At the PBE level, the (110) facet of L10 CuNi (5.2 Å film) (remark: doubtful: it includes the strain energy of another functional's geometry) shows a surface energy of 1.9 J/m2. At the PBE level, the (100) facet of Au in I4/mmm, #139 (11.9 Å film) (remark: doubtful: it includes the strain energy of another functional's geometry) shows a surface energy of 0.9 J/m2. Experimentally, Au (Fm-3m) has a mean surface energy of 1.4 J/m² (solid-vapor). At the LDA level, a slab cut parallel to the (010) plane of CoFe3 (about 8 Å thick ({110} on the underlying cubic axes)) shows a magnetic moment of 2.4 μB/atom. At the PET-MAD-S 1.6 (machine-learned potential) level, the (110) facet of AlRe2B2 in Cmmm, #65 (8.8 Å film) shows a surface energy of 2.9 J/m2. At the LDA level, a neutral O vacancy (site 8 of 8) in HfTi3O8 in Pm (24-atom cell) shows a mean outward shift of the defect site's first shell of neighbours of -0.044 Å and a largest shift of a host atom of 0.369 Å. According to r²SCAN, a neutral silicon vacancy defect (next to 6 Si, 2 Ti and 4 W) in TiWSi2 in Pmm2, #25 (32-atom cell, from the pure elements) (remark: doubtful: it includes the strain energy of another functional's geometry) has a formation energy of 2.2 eV. According to PBEsol, osmium-site ruthenium in A15 OsMo3 in Pm-3n, #223 (1 in 8) has a density of states within about 0.4 eV of the Fermi level of 0.968 states/eV per atom. According to PBEsol, PdK2As2 in Cmcm, #63 has a density of 4.035 g/cm³, a mean distance to the nearest neighbour of 2.811 Å, a lattice constant a of 6.429 Å, a lattice constant b of 14.37 Å, a lattice constant c of 5.960 Å and a mean distance from Pd to its 4 nearest neighbours of 2.500 Å. Experiment gives it a = 6.536, b = 14.121, c = 6.025 Å (on the paper's own axes). At the PBE level, Ga3InAl2P6 in Cm, #8 shows a hole mass (harmonic mean over directions) of 0.271 m_e. According to PBE+D3(BJ), a 2D sheet of SnS2 has an electron affinity of 5.4 eV. At the PBEsol level, a 2D sheet of HfS2 shows a lattice constant a of 3.590 Å, a mean distance to the nearest neighbour of 2.527 Å, a height between the outermost atoms of 2.890 Å and a mean distance from S to its 3 nearest neighbours of 2.527 Å. According to r²SCAN, neutral antisite silicon on the tungsten sublattice in WTaSi4 in Cmmm, #65 (36-atom cell) has a mean outward shift of the defect site's first shell of neighbours of 0.050 Å and a largest shift of a host atom of 0.058 Å. At the r²SCAN level, Sn2CuAg5 in Pmm2, #25 shows a density of states within about 0.4 eV of the Fermi level of 0.247 states/eV per atom. At the PET-OMAD-S (machine-learned potential) level, copper-site zinc in CuCaP in P6_3/mmc, #194 (1 in 8) shows a substitution energy of 0.2 eV. At the HSE06@PBE level, a 2D sheet of 1T-SnSe2 (3 layers) shows a calculated band gap of 1.2 eV. As measured, bulk SnSe2 (P-3m1) has a band gap of 1.02 eV. According to r²SCAN, H4SnN2F2 in C2/m, #12 (remark: doubtful: it includes the strain energy of another functional's geometry) has a formation energy of -1.1 eV/atom. At the WC level, a neutral Ge interstitial in BeGeAsP in Pm (32-atom cell) shows a density of states within about 0.4 eV of the Fermi level of 0.168 states/eV per atom. According to PBE, the (100) facet of In2ScN3 in Cmc2_1, #36 (10.7 Å film) has an ionization potential of 5.4 eV. According to LDA, the (11-20) facet of NiPtTe2 in R3m, #160 (3.9 Å film) has an ionization potential of 5.2 eV. According to WC, a neutral oxygen vacancy defect (next to 1 Al and 2 Ga) in ordered In0.5GaAl0.5O3 in Cm, #8 (30-atom cell, from the pure elements) has a formation energy of 5.4 eV. According to r²SCAN, akimotoite (MgSiO3) has a calculated smallest direct gap of 7.214 eV. In experiments on MgSiO3 (enstatite, Pbca), the band gap is 8.8 eV (300 K, normal-incidence specular reflectance). According to PBEsol, Co2Ti3Si3 in Cmcm, #63 has a density of states within about 0.4 eV of the Fermi level of 0.801 states/eV per atom. According to r²SCAN, a 2D sheet of Bi3SbSeTe5 (remark: doubtful) has an electron affinity of 4.5 eV. At the PBEsol level, a neutral Al vacancy (14-fold site) in YFe4Al8 in I4/mmm (26-atom cell) shows a mean outward shift of the defect site's first shell of neighbours of -0.010 Å and a largest shift of a host atom of 0.198 Å. At the PBEsol level, GaH3 in Fd-3m, #227 (remark: doubtful: the gap is so narrow that the bands may be crossed or inverted) shows a calculated band gap of 0.1 eV. At the r²SCAN level, In substituting for Si in Mg2SiGeO6 in R3 (1 in 4) shows a net spin moment of the cell of 0.999 μB and a largest spin moment on one atom of 0.084 μB. At the PBEsol level, Si3GeSn2 in Imm2, #44 shows a formation energy of 0.1 eV/atom. According to PBE, Ni8GeSi3 in Pm has a density of states within about 0.4 eV of the Fermi level of 0.434 states/eV per atom. At the PBE level, delta′-Ti2N in I41/amd (remark: doubtful: it includes the strain energy of another functional's geometry) shows a formation energy of -1.3 eV/atom. Experimentally, Ti2N (P42/mnm) has a formation enthalpy of -397.4 kJ/mol (handbook value quoted as experimental). At the rev-vdW-DF2 level, the (001) surface of rock-salt PbTe in Fm-3m (19.3 Å film) shows an ionization potential of 4.8 eV. Experimentally, PbTe (Fm-3m) has an ionisation energy of 4.9 eV (photoemission threshold). At the WC level, the (010) facet of ordered Mg0.5Cd0.25Zn0.25O in Cm, #8 (5.1 Å film) shows an ionization potential of 5.3 eV. At the PBEsol level, SnSiO4 in P21212 shows a formation energy of -2.1 eV/atom.